DFT results

hexagonal TiRhP (space group P6̄2m, no. 189); MACE-MPA-0 (machine-learned potential); V/N: 13.8 Å³/atom
cubic LaYGaIn (space group F4̄3m, no. 216); GGA-PBEsol; V/N: 25.7 Å³/atom
monoclinic Lu₃Cu₂AgO₆ (space group C2/m, no. 12); SevenNet-0 (machine-learned potential); V/N: 15.0 Å³/atom
cubic Sc₃ZnO (space group Pm3̄m, no. 221); r²SCAN; V/N: 16.4 Å³/atom
monoclinic Sr₄SeS₅ (space group Cm, no. 8); GGA-PBEsol; V/N: 25.1 Å³/atom
wurtzite cadmium(II) selenide; PET-OMat-S (machine-learned potential); V/N: 29.9 Å³/atom; vs experimental value: volume = 28.05 Å³/atom (diffraction)
tetragonal CaMgS₂ (space group P4/mmm, no. 123); r²SCAN+D4; V/N: 20.4 Å³/atom
chalcopyrite silver aluminum ditelluride, -0.8% biaxial strain in the (110) plane; r²SCAN+D3(BJ); V/N: 29.9 Å³/atom; vs experimental value: unstrained AgAlTe2 (I-42d): volume = 29.31 Å³/atom (diffraction)